At the r2SCAN meta-GGA level, W$_2$MoTeO$_{12}$ (space group P1) (remark: doubtful: the cell and its end members may not have kept one structure) shows an enthalpy of mixing ΔH$_{mix}$ from the P21 end members WMoO$_6$ and WTeO$_6$ of 3.455 meV/atom.
At the DFT-LDA level, a neutral Fe vacancy (next to 8 Fe) in Fe3Si (space group Fm-3m) (32-atom cell, Fe-rich) (remark: doubtful) shows an E$_f$ of 1.67 eV.
At the PW91 level, zirconium ditelluride (space group P$\bar{3}$m1) shows a density of states N(E) averaged over approximately E$_F$ ± 0.2 eV of 0.328 states/eV per atom and a mean magnitude of the group velocity on the Fermi surface of 5.476 10⁵ m/s.
At the r2SCAN meta-GGA level, the AlInO$_3$(10$\bar{1}$0) surface (space group P6$_3$/mmc) (5.7-Å-thick slab) shows a specific surface energy of 1.02 J/m^2.
According to DFT (PBE), substitutional manganese on the nickel site (next to 4 Ge, 4 Pd and 2 Si) in Pd$_2$Ni$_2$SiGe$_3$ (space group Pm) (+3% biaxial strain in the (001) plane (indexed on the ordered cell), 25% Mn doping) has a density of states N(E) averaged over approximately E$_F$ ± 0.4 eV of 0.383 states/eV per atom, a DOS spin polarization near E$_F$ of -21.39 %, a total magnetic moment per cell of 2.325 Bohr magnetons and a highest spin magnetic moment among all atomic sites of 2.337 Bohr magnetons.
At the PW91 level, the (100) surface of CaBe2Ge2 (space group P4/nmm) (4.0 Å film) shows a density of states N(E) averaged over approximately E$_F$ ± 0.2 eV of 0.498 states/eV per atom.
At the r2SCAN meta-GGA level, the (100) surface of BaZnPF (space group P4/nmm) (8.3 Å film) shows a calculated E$_g$^dir of 1.506 eV.
At the DFT (PBEsol) level, the C54 titanium digermanide(100) surface (space group Fddd) (6.3-Å-thick slab) shows an average distance from each atom to its closest neighbor of 2.544 Å, a film thickness measured between the outermost atomic centers of 5.058 Å and a minimum atomic pair distance r$_{min}$ of 2.507 Å.
According to WC, the orthorhombic chromium monoboride(001) surface (4.4-Å-thick slab) (remark: doubtful) has a vacuum work function of 4.51 eV. Experiment gives CrB (Cmcm) a work function of 3.03 eV (298 K).
According to DFT (PBE), the (110) surface of TiVGe2Si2 (space group F222) (4.2 Å film) has an average distance from each atom to its closest neighbor of 2.527 Å, a film thickness measured between the outermost atomic centers of 3.015 Å and a minimum atomic pair distance r$_{min}$ of 2.469 Å.
According to DFT (PBE), LaMn$_2$Si$_2$ (space group I4/mmm) has a unit-cell parameter a of 4.011 Å and a unit cell dimension c of 10.64 Å. As measured, it has a = 4.116, c = 10.615 Å (295 K, powder X-ray diffraction).
According to MEAM (force field), the (10-10) surface of PtCu5 (space group P-3m1) (4.5 Å film) has a specific surface energy of 1.38 J/m^2.
At the HSE06@PBE level, SnSi2O6 (space group C2) shows a calculated band gap of 5.22 eV.
At the DFT (PBE) level, the wurtzite indium(III) phosphide(10$\bar{1}$0) surface (10.7-Å-thick slab) (remark: doubtful: it includes the strain energy of another functional's geometry) shows a specific surface energy of 0.50 J/m^2. Experiment gives InP (F-43m) a surface energy of 0.86 J/m² ((110) face, fracture surface energy).
According to r2SCAN+D3(BJ)+SOC, a film, in (10$\bar{1}$0) orientation, of TaMo$_3$N$_4$ (around 7 angstroms thick, outermost nitrogen swapped out for arsenic) has a density of states N(E) averaged over approximately E$_F$ ± 0.2 eV of 0.586 states/eV per atom.
According to r2SCAN meta-GGA, substitutional vanadium on the titanium site (8-fold site) in Ti$_5$Ge$_3$ (space group P6$_3$/mcm) (10% V-doped) has a density of states N(E) averaged over approximately E$_F$ ± 0.4 eV of 0.634 states/eV per atom.